DFT results

When Sr2ZnBi2 (space group Ibam, orthorhombic) is calculated with DFT-LDA, the density of electronic states g(E) within roughly 0.4 eV on either side of the Fermi level is 0.139 states/eV per atom.
When ordered In0.6Ga0.4P0.6As0.4 (100) (space group Imm2, orthorhombic) (6.2 Å thick layer) is calculated with DFT (PBE), the E_surf is 0.59 J/m2.
We ran DFT (PBE) on the (010) surface of AuIn2Sn2 (space group Fmm2) (7.3 Å film) and found that its calculated Eg is 0.00 eV.
We ran r²SCAN+D3(BJ) on ordered Sc0.5In0.5N (space group R-3m, rhombohedral) and found that its frequency of the lowest Γ-point optical mode (negative values denote imaginary frequencies) is 142.2 cm-1.
We ran DFT (PBE) on Si_{P} in In2PN (space group P-4m2, tetragonal) (1-in-8 replacement) and found that its a is 3.871 Å, its unit-cell parameter c is 5.593 Å, its average nearest-neighbor distance at the 4-coordinate dopant site is 2.552 Å and its per-atom volume change ΔV/V0 is 0.551 %.
When a neutral Te vacancy (next to 3 Cd and 1 Hg) in CdHgTe2 (space group R3m) (32-atom cell) is calculated with DFT (PBEsol), the average nearest-neighbor outward relaxation at the defect site is -0.271 Å and the largest host-atom relaxation distance is 2.285 Å.
When the (001) surface plane of wilkmanite (Ni3Se4) (space group C2/m, monoclinic) (15.8 Å thick layer) is calculated with r2SCAN meta-GGA, the E_surf is 0.93 J/m2.
We ran r²SCAN+rVV10 on Sb_{W} in TaWS4 (space group P-6m2, hexagonal) (1-in-4 replacement) and found that its density of electronic states g(E) within roughly 0.4 eV on either side of the Fermi level is 0.421 states/eV per atom.
When TiNbRu4Al2 (10-10) (space group R-3m, rhombohedral) (3.8 Å thick layer) is calculated with DFT (PBE), the average nearest-neighbor distance ⟨dNN⟩ is 2.467 Å, the film thickness t from the outermost nuclear positions is 2.617 Å and the minimum atomic pair distance r_min is 2.242 Å.
When P_{C} (site 1 of 6) in SnSi5C6 (space group P3m1, trigonal) (1-in-18 replacement) is calculated with SevenNet-l3i5 (machine-learned potential), the ΔE_sub is 0.61 eV.
When HfNbN2 (space group P-6m2, hexagonal) is calculated with PET-OMat-S (machine-learned potential), the cell volume per atom is 11.3 Å³ per atom.
We ran rev-vdW-DF2 on Br_{Te} in HfSiTe (space group P4/nmm, tetragonal) (1-in-8 replacement) (remark: doubtful: it includes the strain energy of another functional's geometry) and found that its ΔE_sub is -0.56 eV.
We ran DFT (PBE) on neutral Cu_{Zn} in Cu2ZnO4 (space group Fddd, orthorhombic) (28-atom host supercell, chemical potentials taken from the elemental phases) and found that its formation enthalpy is 1.97 eV.
We ran DFT-LDA on TiHfCN (110) (space group P4/mmm, tetragonal) (6.8 Å thick layer) (remark: doubtful: it includes the strain energy of another functional's geometry) and found that its E_surf is 1.85 J/m2.
We ran DFT (PBE) on Mn3Sn (space group P63/mmc, hexagonal) and found that its largest on-site spin moment is 1.741 Bohr magnetons. Measurements on it find an ordered moment of 3 μB (for Mn, by neutron diffraction).
When neutral H_{i} in rocksalt ZrN (space group Fm-3m, cubic) (32-atom host supercell, Zr-rich regime) is calculated with AM05 (remark: doubtful: it includes the strain energy of another functional's geometry), the formation enthalpy is 1.42 eV.
When the (010) surface of Pd5PtGe3 (space group Amm2) (11.5 Å film) is calculated with DFT (PBEsol), the vacuum work function is 4.75 eV.
When a sheet of Sb2S3 is calculated with DFT (PBEsol), the a is 3.773 Å, the unit cell dimension b is 13.89 Å and the thickness excluding van der Waals radii is 6.574 Å.
When neutral v_{C} (site 3 of 5) in ordered Ge0.2Si0.8C (space group Cm, monoclinic) (30 atoms/cell) is calculated with DFT (PBE), the total magnetic moment per cell is 1.925 Bohr magnetons and the largest on-site spin moment is 0.120 Bohr magnetons.
We ran r2SCAN meta-GGA on ordered Si0.375Ge0.625 (space group Cm, monoclinic) and found that its mass per unit volume is 4.118 g/cm3, its average nearest-neighbor distance ⟨dNN⟩ is 2.387 Å, its a is 14.20 Å, its unit cell dimension b is 3.945 Å, its unit-cell parameter c is 6.484 Å and its conventional unit-cell parameter β is 96.60 °.
When an atomically thin sheet of ordered WSe1.5Te0.5 (space group C2/m, monoclinic) (N = 2 layers) is calculated with vdW-DF-cx, the valence band maximum below the vacuum level is 4.61 eV.
We ran DFT (PBEsol) on neutral v_{Bi} in Sr4Bi3 (space group I-43d, cubic) (28-atom host supercell, Bi-rich regime) (remark: doubtful: it includes the strain energy of another functional's geometry) and found that its formation enthalpy is 1.13 eV.
When MnFeNi (space group I4mm, tetragonal) is calculated with MEAM (force field), the elastic modulus C44 is 69.59 GPa.
We ran PBE+D4 on an atomically thin sheet of h-GaTe (N = 3 layers) and found that its calculated Eg is 0.51 eV. In the lab, GaTe (P63/mmc) shows a smallest direct gap of 1.45 eV (film, optical transmission).